First-principles data

rev-vdW-DF2 run on Al1 B3 N4 (space group Imm2), under 4.5 GPa (remark: doubtful) finished: directionally averaged hole effective mass (harmonic mean) = 1.124 m₀
GGA-PBE run on Lu1 O4 Ta1 (space group P-4m2) finished: cell parameter a = 3.575 Å, unit cell dimension c = 5.398 Å, density = 10.11 g cm⁻³, mean nearest-neighbour (NN) spacing = 2.085 Å, minimum nearest-neighbour distance for Ta = 2.016 Å; vs experimental value: Lu1 O4 Ta1 (phase not stated): density = 9.75 g/cm³
TPSS run on In2 Se4 Zn1 (space group I-4) (remark: doubtful: it includes the strain energy of another functional's geometry) finished: ΔE (vs. Aem2 phase) = -9.990 meV/atom
HSE06@PBE run on ordered GeS0.5Se1.5 (space group C2), +1.6% uniaxial strain parallel to [001] finished: calculated bandgap energy = 2.7 eV
GGA-PBE run on Cr1 N2 Ti1 (space group P3m1) finished: magnetization M = 0.6 μB/atom
LDA run on Ba1 Si2 (space group R-3m), at the lattice parameters of CaSi2 (remark: doubtful: the cells may differ in a second way, such as a distortion that only some of them made, so their differences needn't come from the stated change) finished: density of states N(E) averaged over approximately E_F ± 0.2 eV = 0.239 states/eV per atom
rVV10 run on B6 N5 P1 (space group R32) finished: calculated bandgap energy = 1.8 eV
revPBE run on Au1 Pd3 (space group Pm-3m), at the lattice parameters of AuAg3 finished: density of states N(E) averaged over approximately E_F ± 0.2 eV = 1.404 states/eV per atom
GGA-PBE run on Cl1 Tl1 (space group Fm-3m), [110], [001] shear strain component = +1.5% finished: calculated bandgap energy = 2.5 eV; vs experimental value: unstrained Cl1 Tl1 (cubic, Pm-3m): band gap = 3.2 eV
PET-OMAD-S (machine-learned potential) run on Cd1 Te3 Zn2 (space group P3m1) finished: volume = 30 Å3/atom
rev-vdW-DF2 run on Cd3 O6 S1 (space group P2_1/m) finished: formation enthalpy = -1.3 eV/atom
PET-OMAD-S (machine-learned potential) run on Ta (space group Fm-3m) finished: volume = 18 Å3/atom; vs experimental value: Ta (P-421m): volume = 18.34 Å³/atom (diffraction)
GGA-PBEsol run on Ga2 In2 Se3 Te1, ultrathin sheet, biaxially strained in plane by +1.5% (remark: doubtful) finished: electron affinity (EA) = 4.3 eV
MACE-MPA-0 (machine-learned potential) run on rock-salt YAs (remark: without LO-TO splitting) finished: highest-frequency Γ mode without LO–TO splitting = 165 1/cm
r²SCAN run on ordered Ta0.5Nb0.5N (space group P3m1) finished: formation enthalpy = -0.9 eV/atom
PBE0@PBE run on Ca1 Mg1 O8 Pt3 (space group R3m) finished: calculated bandgap energy = 3.9 eV